Computed values

HfCoNiSi2 [I-4m2], (100) surface, 7.4 Å film by DFT-LDA (remark: doubtful: it includes the strain energy of another functional's geometry) => γ_surf 2.7 J m-2
fluorite-type PtAl₂(111) surface [Fm3̄m, No. 225], slab thickness = 3.4 Å by GGA-PBEsol => work function 4.4 eV
Rh3Si2 [P-3m1], Pt substituting for Rh (12-fold site), 1 in 18 by r2SCAN meta-GGA => a-axis length 3.972 Å, unit cell dimension c 5.073 Å, average nearest-neighbor distance at the 12-coordinate dopant site 2.683 Å, change in average atomic volume 0.573 %
SnS [Pnma, No. 62] by GGA-PBEsol => E_form -0.5 eV atom⁻¹ [expt.: formation enthalpy -100.42 kJ/mol (298 K)]
VCrAs2 [Pmc21], (010) surface, 18.5 Å film by WC (remark: doubtful: it includes the strain energy of another functional's geometry) => γ_surf 2.3 J m-2
CdHgSSe [P3m1], (11-20) surface, 4.3 Å film by GGA-PBEsol => calculated E_g 1.8 eV
Pt₂GeSi [Pmma, No. 51], V_Ge⁰ defect, 32-atom host supercell by r2SCAN meta-GGA => N(E) within ~0.4 eV of E_F 0.187 states/eV per atom
Sr₂TiSnO₆(100) surface [P4/mbm, No. 127], slab thickness = 8.5 Å by GGA-PBE => valence band maximum below the vacuum level 6.1 eV
PbSnTe₂ [P4/mmm, No. 123] by GGA-PBE => E_form -0.3 eV atom⁻¹
CrCo3O8 [R-3m], sheet, 1 layer by DFT-LDA (remark: doubtful: differences from other cells or methods may come from unequal k-meshes, smearings or other settings) => spin polarization near the Fermi level -14.57 %
BiSb₃S₃Te₃ [Cm, No. 8], V_S⁰ defect (next to 2 Bi), 30-atom cell, chemical potentials of the pure elements by SevenNet-l3i5+D3(BJ) (machine-learned potential) => defect formation enthalpy ΔH_f 0.9 eV
Al₃AsSb₂(010) surface [Imm2, No. 44], slab thickness = 12.7 Å by DFT-LDA => mean distance to the closest neighbouring atom 2.516 Å, height difference between the highest and lowest nuclei in the film 11.05 Å, shortest interatomic contact 2.426 Å
Cs₄PbCl₆ [R3̄c, No. 167] by GGA-PBE => volume per atom 40 Å^3/atom
NiAs-type NiSb by DFT-LDA => volume per atom 17 Å^3/atom [expt.: volume 17.22 Å³/atom (diffraction)]
Zn₅S₂Se₂Te(100) surface [Imm2, No. 44], slab thickness = 8.0 Å by r2SCAN meta-GGA => γ_surf 0.4 J m-2
TaWCO(112̄0) surface [P3m1, No. 156], slab thickness = 4.5 Å by GGA-PBE => γ_surf 0.7 J m-2
PbMnCl2I2 [P2/m] by MACE-MPA-0+D3(BJ) (machine-learned potential) => B_0 18 GPa
Ga₂Al₅ [R3̄m, No. 166], V_Ga⁰ defect, 28-atom host supercell, Ga-rich regime by MACE-MPA-0 (machine-learned potential) => defect formation enthalpy ΔH_f 0.4 eV
InN [F-43m], (110) surface, 8.8 Å film by GGA-PBE => valence band maximum below the vacuum level 5.2 eV
Sc₃AlN₄(010) surface [P2₁/m, No. 11], slab thickness = 6.2 Å by SCAN => CBM depth below vacuum 2.3 eV
Sn₂HfGeN₄ [Cm, No. 8] by MACE-MPA-0 (machine-learned potential) => E_form -0.3 eV atom⁻¹
TaW₂Mo₂N₅ [P6̄m2, No. 187], V_Mo⁰ defect, 40-atom host supercell by GGA-PBEsol => N(E) within ~0.4 eV of E_F 0.440 states/eV per atom
beta-Ge₃N₄ [P6₃/m, No. 176], Hᵢ⁰ defect, 28-atom host supercell by HSE06 hybrid DFT => calculated largest E_g near the Fermi energy 3.016 eV, calculated energy separation between the highest filled and lowest empty states 0.000 eV
MnFePtCo [P4mm, No. 99] by DFT-LDA (remark: doubtful: it includes the strain energy of another functional's geometry) => E_form 0.1 eV atom⁻¹